DFT results

CaNiP4O12 [C2/c], at 300 K
functional: r2SCAN+U
lattice thermal conductivity (a): 2.1 W/(m K)
lattice thermal conductivity (b): 2.6 W/(m K)
lattice thermal conductivity (c): 2.1 W/(m K)

platinum(IV) sulfate [C2/m, #12], calculated at 300 K
functional: r2SCAN+rVV10
lattice thermal conductivity: 6.0 W/(m K)
isotopically pure lattice thermal conductivity: 6.0 W/(m K)
lattice thermal conductivity in 100 nm grains: 4.7 W/(m K)
lattice thermal diffusivity: 2.9 mm²/s
heat capacity weighted anharmonic linewidth percent of frequency: 1.3

Ca6Co(CN2)2N3 [P2_12_12, #18], calculated at 300 K
functional: r2SCAN meta-GGA
lattice thermal conductivity: 3.3 W/(m K)
isotopically pure lattice thermal conductivity: 3.3 W/(m K)
lattice thermal conductivity in 100 nm grains: 2.8 W/(m K)
lattice thermal diffusivity: 1.5 mm²/s
heat capacity weighted anharmonic linewidth percent of frequency: 1.9

α-NaVO3 [C2/c], at 300 K
functional: r2SCAN meta-GGA
lattice thermal conductivity: 2.0 W/(m K)
isotopically pure lattice thermal conductivity: 2.0 W/(m K)
lattice thermal conductivity in 100 nm grains: 1.9 W/(m K)
lattice thermal diffusivity: 0.90 mm²/s
heat capacity weighted anharmonic linewidth percent of frequency: 5.3

Mg3Si9B36C [R3m, #160], calculated at 300 K
functional: r2SCAN meta-GGA
lattice thermal conductivity: 2.3 W/(m K)
isotopically pure lattice thermal conductivity: 2.5 W/(m K)
lattice thermal conductivity in 100 nm grains: 2.2 W/(m K)
lattice thermal diffusivity: 1.0 mm²/s
heat capacity weighted anharmonic linewidth percent of frequency: 4.2

CsV(SO4)2 [P-3, #147], calculated at 300 K
functional: r2SCAN+U
lattice thermal conductivity (a): 2.7 W/(m K)
lattice thermal conductivity (b): 2.7 W/(m K)

MgSO4·H2O [C2/c], at 300 K
functional: r2SCAN meta-GGA
lattice thermal conductivity: 5.3 W/(m K)
isotopically pure lattice thermal conductivity: 5.3 W/(m K)
lattice thermal conductivity in 100 nm grains: 4.3 W/(m K)
lattice thermal diffusivity: 2.3 mm²/s
heat capacity weighted anharmonic linewidth percent of frequency: 1.8

germania [I-4m2, #119], calculated at 300 K
functional: r2SCAN meta-GGA
lattice thermal conductivity: 9.7 W/(m K)
isotopically pure lattice thermal conductivity: 9.9 W/(m K)
lattice thermal conductivity in 100 nm grains: 6.7 W/(m K)
lattice thermal diffusivity: 5.8 mm²/s
heat capacity weighted anharmonic linewidth percent of frequency: 1.4
measured: GeO2 (P42/mnm): thermal conductivity = 52.9 W/(m K) (film, 1100 nm, along c, 300 K, time-domain thermoreflectance)

CaCoSi4O10 [Ccce, #68], calculated at 300 K
functional: r2SCAN+U
lattice thermal conductivity (a): 2.2 W/(m K)
lattice thermal conductivity (b): 2.2 W/(m K)
lattice thermal conductivity (c): 1.0 W/(m K)

high-temperature barium metasilicate, calculated at 300 K
functional: r2SCAN meta-GGA
lattice thermal conductivity (a): 2.8 W/(m K)
lattice thermal conductivity (b): 0.91 W/(m K)
lattice thermal conductivity (c): 0.92 W/(m K)

PdSO3 [P21/m], at 600 K
functional: r2SCAN+rVV10
lattice thermal conductivity: 4.1 W/(m K)
isotopically pure lattice thermal conductivity: 4.2 W/(m K)
lattice thermal conductivity in 100 nm grains: 3.5 W/(m K)
lattice thermal diffusivity: 1.6 mm²/s
heat capacity weighted anharmonic linewidth percent of frequency: 3.7

UB2O6 [C2/c], at 300 K
functional: r2SCAN+rVV10
lattice thermal conductivity (a): 4.7 W/(m K)
lattice thermal conductivity (b): 10 W/(m K)
lattice thermal conductivity (c): 2.3 W/(m K)